| formula | space group | case | experimental value | theory | remark | result |
|---|---|---|---|---|---|---|
| Pt$_{7}$Au$_{2}$ | P-31m | - | - | r2SCAN+rVV10, with independent particles | - | k$_{film}$(193 nm) 1.20; film n at 193 nm 1.62 |
| B2 IrAl | Pm-3m | - | - | r2SCAN, from the Fermi surface | - | average plasma frequency ω$_{p}$ 4.38 eV |
| Ba2Au3Zn | Imm2 | - | - | r2SCAN+rVV10 | - | calculated bandgap 0.00 eV |
| (111) TiIrSi surface | Pnma | - | - | r2SCAN meta-GGA | - | workfunction 4.39 eV |
| AgAuCl4 | C2/c | - | - | BSE on r2SCAN | - | Cl K-edge linear dichroism 0.55 Mb; BSE core-exciton binding energy of the first Cl K-edge peak 1.8 eV |
| HfZr$_{4}$N$_{5}$ | R-3m | - | - | DFT (PBEsol) | - | shear modulus 167 GPa; E-modulus 416 GPa |
| Ba$_{2}$ZnTeO$_{6}$ | Fm-3m | - | - | r2SCAN0 | - | calculated min. direct gap 4.16 eV; density 7.05 g/cm^3; signed distance to the hull of all other phases (positive above) -54 meV per atom |
| ilmenite-type calcium tin oxide | - | - | band gap 4.4 eV (powder, optical absorption); CaSnO3 (perovskite type, Pnma): density 5.572 g/cm³ (X-ray cell volume) | r2SCANh | - | calculated min. direct gap 5.02 eV; calculated band gap including spin-orbit coupling 4.72 eV; density 5.18 g/cm^3; signed distance to the hull of all other phases (positive above) 16 meV per atom |
| double perovskite La$_{2}$MgGeO$_{6}$ | - | temperature: 300, mass of: O, mass: 4.0 | - | Boltzmann equation in r2SCAN, with O's mass set to 4 | - | coherence fraction κ$_{C}$/(κ$_{P}$ + κ$_{C}$) at 300 K from r2SCAN BTE calculations with one element's mass modified 5.01 %; 4-phonon to total scattering rate ratio τ$_{4ph}$⁻¹/τ$_{tot}$⁻¹ for heat-carrying modes with one element's mass rescaled (phonon BTE, r2SCAN, 300 K) 19.9 %; Λ$_{50}$ at 300 K (phonon BTE, r2SCAN, mass of one element changed) 43.9 nm; κ$_{L}$ along a at 300 K (BTE, r2SCAN, one element's mass modified) 6.14 W/(m K); b-direction κ$_{ph}$ at 300 K from the Peierls–Boltzmann equation at the r²SCAN level, with one element assigned a different atomic mass 6.14 W/(m K); κ$_{ph}$ ∥ c (300 K, phonon BTE, DFT-r2SCAN, modified mass for one element) 7.94 W/(m K) |
| Sc$_{8}$HfN$_{6}$ | R-3 | - | - | r2SCAN meta-GGA | - | shear modulus 78 GPa; E-modulus 197 GPa |
| (10-1) Pb$_{6}$Te$_{5}$ surface | C2/m | - | - | r2SCAN+rVV10 | - | E$_{surf}$ 0.30 J m⁻² |
| chalcopyrite BeSiAs$_{2}$ | I-42d | - | - | Boltzmann equation in r2SCAN+rVV10 | - | wave-like tunneling fraction of the lattice thermal conductivity at 300 K from the Boltzmann transport equation with r2SCAN 0.33 %; ratio of maximum to minimum directional lattice thermal conductivity at 300 K from the Boltzmann transport equation with the r2SCAN functional 1.02; r2SCAN BTE phonon thermal conductivity κ$_{ph}$ in the direction of poorest heat conduction at 300 K 126.35 W/(m K); mean fractional phonon linewidth at T = 300 K from r²SCAN Boltzmann transport calculations 0.20 %; average κ$_{lat}$ (r2SCAN+vdW, 300 K) 127.2 W/(m K) |
| (112) Pr$_{2}$Rh$_{2}$Cu surface | C2/c | - | - | r2SCAN meta-GGA | - | E$_{surf}$ 1.25 J m⁻² |
| La$_{4}$AgTe$_{3}$ | P2/c | - | - | r2SCAN meta-GGA | without scattering by electrons; metallic, and in good metals electrons carry most of the heat; the lattice part leaves out scattering by electrons, so may be too high | κ$_{L}$ along a at 300 K (BTE, r2SCAN) 8.19 W/(m K); b-axis κ$_{l}$ at T = 300 K obtained by solving the BTE with the r²SCAN functional 7.61 W/(m K); c-axis lattice thermal conductivity at 300 K from the Boltzmann transport equation with r2SCAN 7.55 W/(m K); mean κ$_{lat}$ at 300 K with no phonon–isotope scattering (r2SCAN phonon BTE) 7.95 W/(m K); r2SCAN Boltzmann-transport lattice thermal conductivity κ$_{l}$ along the best-conducting direction at 300 K 8.40 W/(m K) |
| Sc$_{2}$GaP | Cmcm | - | - | Boltzmann equation in r2SCAN+rVV10 | - | wave-like tunneling fraction of the lattice thermal conductivity at 300 K from the Boltzmann transport equation with r2SCAN 1.19 %; mean fractional phonon linewidth at T = 300 K from r²SCAN Boltzmann transport calculations 0.66 % |
| CuHg$_{2}$AlTe$_{4}$ | I-4 | temperature: 300, bands: hse06, carriers: electrons, doping: 19 | - | phonons at Γ and the response to a field (r2SCAN+rVV10) | - | zero-frequency dielectric constant ε(0) given to AMSET 16.9; effective polar phonon energy 12 meV |